Calculated properties

orthorhombic Ga5 P2 Sb3 (Imm2, #44)
functional: sX-LDA
calculated direct band gap: 0.443 eV
experimental value: GaP0.40Sb0.60 (alloy, zinc blende, F-43m): band gap = 1.04 eV (film, 300 K, spectroscopic ellipsometry)

monoclinic Ge1 S1 Se3 Sn1 (P21/m, #11)
functional: OFR2
calculated direct band gap: 0.510 eV

(11-20) rhombohedral lithium niobite surface (R3m, #160), 5.8 Å thick film
functional: r2SCAN+D3(BJ)
calculated direct band gap: 0.287 eV

Rb2ZrBr6 (Fm-3m), (111) surface, 6.1 Å film
functional: GW (G0W0 from r2SCAN)
calculated direct band gap: 6.243 eV

CaSb2F12 (P-1), sheet, 2 layers
functional: HSE06+D3
calculated direct band gap: 7.452 eV

Sn3PtS8 (P2/m), sheet, 2 layers
functional: HSE06+D3
calculated direct band gap: 2.630 eV

tetragonal Cs2 F5 O1 Sb1 (I4mm, #107)
functional: PBEsol+D3(BJ)
calculated direct band gap: 3.435 eV

(100) tetragonal zinc orthosilicate surface (I-42m, #121), 7.1 Å thick film
functional: HSE06
calculated direct band gap: 4.534 eV
experimental value: bulk Zn2SiO4 (willemite, R-3): band gap = 5.4 eV

monoclinic Bi1 Sb1 Sn1 Te4 (P2/m, #10), 2D form, N = 2 layers
functional: HISS
calculated direct band gap: 0.909 eV
reciprocal of the direction-averaged inverse hole effective mass: 0.369 mₑ

tetragonal Br2 Cl4 Cs2 Ge1 (I4/mmm, #139)
functional: SCAN
calculated direct band gap: 1.849 eV

(11-20) rhombohedral Ba4 S1 Se3 surface (R-3m, #166), 4.6 Å thick film
functional: PBEsol
calculated direct band gap: 2.541 eV

GaB2P2Sb (P3m1)
functional: PBEsol
remark: doubtful: the gap is so narrow that the bands may be crossed or inverted
calculated direct band gap: 0.405 eV

orthorhombic Cs1 H2 O2 P1 (Pnma, #62)
functional: HSE06
calculated direct band gap: 6.731 eV

monoclinic Hf3 Pt2 Se10 (C2/m, #12), 2D form, N = 2 layers
functional: r2SCAN+D3(BJ)+SOC
calculated direct band gap: 0.866 eV

(010) monoclinic Ag1 Ba1 Sb1 Se3 surface (P21/m, #11), 4.2 Å thick film
functional: HLE17
calculated direct band gap: 2.134 eV

(10-10) trigonal Cd1 S3 Zn2 surface (P31m, #157), 5.8 Å thick film
functional: r2SCAN
calculated direct band gap: 2.735 eV

orthorhombic Cl3 Cs1 Pd1 (Ibam, #72)
functional: HSE12+SOC
calculated direct band gap: 3.730 eV

(010) monoclinic Al3 B1 N1 P3 surface (Cm, #8), 5.2 Å thick film
functional: PBEsol
remark: doubtful: the gap is so narrow that the bands may be crossed or inverted
calculated direct band gap: 0.160 eV

rhombohedral disodium hexachloropalladate (R-3, #148)
functional: r2SCAN+D3(BJ)
calculated direct band gap: 1.808 eV

(100) orthorhombic Au1 Rb3 Sn4 surface (Pmmn, #59), 7.1 Å thick film
functional: HSE06
calculated direct band gap: 1.345 eV

(110) tetragonal Bi2 Sn1 Zn1 surface (I-42d, #122), 4.6 Å thick film
functional: LDA
calculated direct band gap: 0.622 eV

(010) orthorhombic Cd2 Hg3 S3 Se2 surface (Imm2, #44), 4.2 Å thick film
functional: HSE06
calculated direct band gap: 2.172 eV

(11-20) hexagonal Ba2 Bi1 Li2 Sb1 surface (P-6m2, #187), 9.8 Å thick film
functional: r2SCAN
calculated direct band gap: 1.014 eV

HfZrSnS6 (R3)
functional: HSE06+D3
calculated direct band gap: 1.957 eV

Cd1 Hg1 Te2, slab model of the (001) surface, slab thickness of about 12 Å, indexed in the ordered cell, Te atoms nearest the surface replaced with Se
functional: HSE06
calculated direct band gap: 1.341 eV

Ag2GaBO4 (I-4), (100) surface, 12.1 Å film
functional: r2SCAN
calculated direct band gap: 1.306 eV

tetragonal Al1 As1 In4 P4 (I-4m2, #119)
functional: HSE06
calculated direct band gap: 1.574 eV
reciprocal of the direction-averaged inverse hole effective mass: 0.215 mₑ

(11-20) trigonal Cd2 S2 Te1 Zn1 surface (P3m1, #156), 6.2 Å thick film
functional: HSE06
calculated direct band gap: 2.426 eV

orthorhombic Br1 N3 Pb1 (Pnma, #62)
functional: PBEsol
calculated direct band gap: 2.799 eV

(100) tetragonal Cd4 Mg1 S5 surface (I-4m2, #119), 8.2 Å thick film
functional: HSE06
calculated direct band gap: 2.853 eV

tetragonal Ca4 Pb1 Te5 (I4/mmm, #139)
functional: HSE12
calculated direct band gap: 1.866 eV

(11-20) rhombohedral O3 Os1 Tl1 surface (R-3, #148), 8.2 Å thick film
functional: HSE06
calculated direct band gap: 0.356 eV